sulvanite VCu₃S₄ by r²SCAN+D3(BJ)-ATM (remark: without LO-TO splitting) -> highest zone-center phonon frequency 452 cm-1
Sn₄AsF₄Cl (space group No. 8), +2% (010) biaxial strain by rev-vdW-DF2 -> energy relative to the unstrained cell 1.737 meV/atom, mean in-plane stress, positive in tension 0.906 GPa
Ga5Al2P2As5 (space group R3m), +3% uniaxial strain along [1-100] by GFN1-xTB (tight binding) -> volume 23.3 Å³/atom
A15 GaMo₃ by DFT (PBEsol) -> lattice constant a 4.915 Å, density 10.00 g/cm³, mean distance to the nearest neighbour 2.530 Å, shortest distance from Ga to its first shell of neighbours 2.747 Å, longest distance from Ga to its first shell of neighbours 2.747 Å; vs measured: a = 4.94 Å (A15)
tetragonal perovskite barium titanate, uniaxial [100] strain of -1% by rigid-ion Morse (force field) (remark: doubtful) -> volume 12.8 Å³/atom; vs measured: unstrained BaTiO3 (P4mm): volume = 12.86 Å³/atom (diffraction)
iridium by DFT (r2SCAN) -> density of states within about 0.2 eV of the Fermi level 0.889 states/eV per atom, mean Fermi velocity 8.105 10⁵ m/s
MgZn2O3 (space group I-4m2), +1% biaxial strain in the (100) plane, other dimensions held by HSE06@PBE -> theoretical smallest direct gap 3.160 eV; vs measured: MgZn2O3 (alloy, P63mc): band gap = 3.99 eV (film, optical transmission)
MgCd2Zn3O6 (space group C222), +0.5% biaxial strain in the (010) plane by DFT (PBE) -> mean electron effective mass 0.12 m_e